Within r2SCAN+rVV10, SnCa₃N in Pnma, orthorhombic is found to have a ρ_calc of 3.51 g/cm^3, a ΔE vs. competing phases of 22 meV/atom, a cohesion energy of 3.95 eV/atom and an electronic DOS g(EF) of 0.10 per eV per atom. Within r²SCAN, Ir₃Zr₇ in P4/mbm, tetragonal is found to have a V/N of 20.9 Å3/atom. Mn₂CaAs₂ in P6₃/mmc, hexagonal was studied in r2SCAN, averaged at 300 K, where its ⟨mh*⟩ equals 0.51 m0. bismuth dioxide (BiO₂) in C2/c, monoclinic was studied in r²SCAN, where its V/N equals 14.3 Å3/atom. When BiO2 (C2/c) is measured, the volume is 13.98 Å³/atom (diffraction). InTe in C2/m was studied in r2SCAN+rVV10, where its conduction-band density of states effective mass equals 0.25 m0, its smallest principal value of the conduction-band effective mass tensor equals 0.18 m0, its maximum directional electron effective mass equals 0.53 m0, its vertical energy gap from the conduction band edge to the next band up equals 1.31 eV, its hole DOS mass equals 1.29 m0 and its mh* along the lightest direction equals 0.12 m0. In experiments on InTe (tetragonal, I4/mcm), the electron mass is 0.09 m_e and the hole mass is 0.26 m_e. Within DD-RSH-CAM with spin-orbit coupling, rubidium dichloroiodide (RbICl₂) in Pa3̄, cubic is found to have a calculated VBM–CBM gap of 5.03 eV. Zn₂MgTeO₆ in R3, rhombohedral was studied in HSE06, where its calculated VBM–CBM gap equals 3.75 eV. Nb₂BP₃O₁₄ in P1, triclinic was studied in r²SCAN, where its E_f equals -2.54 eV/atom. AcH₃F₆ in Pm3̄, cubic was studied in HSE06, where its E_f equals -2.77 eV/atom. Within r2SCAN+rVV10, HfHCl in R3̄m, rhombohedral is found to have an E_f of -1.13 eV/atom. Within r²SCAN, BaNiO3-type barium titanium selenide is found to have a smallest principal value of the plasma frequency tensor of 0.92 eV, a highest Drude plasma frequency along any direction of 1.58 eV, a vF (rms) of 2.77 10⁵ m/s, a product of bulk resistivity and electron mean free path of 107.3 10⁻¹⁶ Ω m², a (ρλ)_min (best transport axis) of 62.5 10⁻¹⁶ Ω m² and a highest ρλ among the transport axes of 167.1 10⁻¹⁶ Ω m². Within r²SCAN, ZrMgS₂ in P4/mmm, tetragonal is found to have a V/N of 18.0 Å3/atom. Within HSE06, SbI3 in Cc is found to have a calculated Eg^dir of 2.07 eV. As measured, SbI3 (R-3) has a band gap of 2.3 eV. Within HSE06, Hg₂SCN in Cm, monoclinic is found to have a calculated Eg^dir of 1.80 eV. BiTlO₂ in Pm, monoclinic was studied in HSE06, where its net magnetization equals 0.00 Bohr magnetons per atom. Within r²SCAN, tin monosulfide (SnS) in P2₁3, cubic is found to have a calculated VBM–CBM gap of 1.96 eV. Experimentally, SnS (alpha-SnS, orthorhombic Pnma) has a band gap of 1.05 eV.